tetragonal CoNi2V (I4/mmm, tetragonal) / r2SCAN / E_f: -0.14 eV atom⁻¹
monoclinic Al5Be4Mo3O16 (Pm, monoclinic) / r2SCAN / mass density: 4.64 g/cm3 / energy above the lowest-energy combination of other phases: 83 meV/atom / atomization energy per atom: 6.18 eV atom⁻¹
monoclinic GaLiO8W2 (P2/c, monoclinic) / DD-r2SCANH with spin-orbit coupling / computed band gap E_g: 5.54 eV
rhombohedral Al2Cr3Fe3O12 (R3, rhombohedral) / r2SCAN / average volume per atom: 9.5 A^3/atom
Na5In2Te6 (Cmc21) / r2SCAN+rVV10 / magnetization M: 0.00 μ_B/atom
Rb4GeO4 (P21/c) / r2SCAN / E_f: -1.76 eV atom⁻¹
trigonal yttrium oxide sulfide / HSE06 / computed band gap E_g: 4.16 eV [experiment: band gap = 4.6 eV]
trigonal Cl6CoHf (P-31c, trigonal) / r2SCAN+U+rVV10 / E_f: -1.70 eV atom⁻¹
orthorhombic beryllium carbonate (Ama2, orthorhombic) / DD-RSH-CAM / computed band gap E_g: 11.43 eV
tetragonal CP2Zn (I-42d, tetragonal) / r2SCAN+rVV10 / average volume per atom: 14.0 A^3/atom
rhombohedral CuO6Sr2Ta (R-3, rhombohedral) / PBE / E_f: -2.34 eV atom⁻¹
TaVB4 (P6/mmm) / r2SCAN / mass density: 9.01 g/cm3 / energy above the lowest-energy combination of other phases: 36 meV/atom / atomization energy per atom: 6.96 eV atom⁻¹ / electronic density of states at the Fermi level N(E_F): 0.37 per eV per atom
orthorhombic BeMoP (Pnma, orthorhombic) / r2SCAN / magnetization M: 0.00 μ_B/atom
triclinic Br2Hg9O6 (P-1, triclinic) / r2SCAN+D4 / average volume per atom: 19.5 A^3/atom
monoclinic Ga3Ni5Tb4 (Pm, monoclinic) / PBE / bulk modulus K: 92 GPa
NaOH (P63/m) / PBE / E_f: -1.29 eV atom⁻¹ [experiment: NaOH (rhombic, Cmcm): formation enthalpy = -425 kJ/mol (298 K)]